When NOIF4 (I4cm) (at 1 GPa) is calculated with rev-vdW-DF2, the calculated smallest direct gap is 0.899 eV.
When HfSe3 (hafnium triselenide) (No. 11) (+2% axial strain along [100] at fixed cross-section) is calculated with TM, the calculated smallest direct gap is 0.721 eV.
When Cd4BeSTe4 (No. 160) is calculated with HISS, the calculated smallest direct gap is 1.663 eV.
We ran r²SCAN+D3(BJ) on GaSeBr7 (No. 7) and found that its calculated smallest direct gap is 2.473 eV.
Experimentally, ZnSnO3 (R-3) has a band gap of 3.7 eV (powder, optical absorption). When ZnSnO3 (zinc metastannate) (No. 155) is calculated with HSE06@PBE, the calculated smallest direct gap is 3.058 eV.
We ran HSE06 on HgTa2O6 (No. 136) (+1.5% (001) biaxial strain) and found that its calculated smallest direct gap is 3.975 eV, its energy relative to the unstrained cell is 4.474 meV/atom and its mean in-plane stress, positive in tension is 3.995 GPa.
When C2H7N3O2 (No. 2) is calculated with HSE06+D3, the calculated smallest direct gap is 5.227 eV.
When KTlO (No. 12) is calculated with HSE06, the calculated smallest direct gap is 2.580 eV.
We ran GW (G₀W₀@HSE06) on K3Ag3SbAs (No. 160) (P = 1.5 GPa) and found that its calculated smallest direct gap is 1.862 eV and its median energy of the optical transitions is 3.803 eV.
We ran TPSS on NaCu2InTiSe4 (No. 111) (lattice parameters set to Cu2AgInTiSe4 values) and found that its calculated smallest direct gap is 1.324 eV.
We ran r²SCAN on HfPbO4 (No. 65) (lattice parameters set to HfSnO4 values) and found that its calculated smallest direct gap is 2.091 eV.
We ran QSGW on GaInPAs (Pmm2) (at 0.5 GPa) and found that its calculated smallest direct gap is 1.513 eV.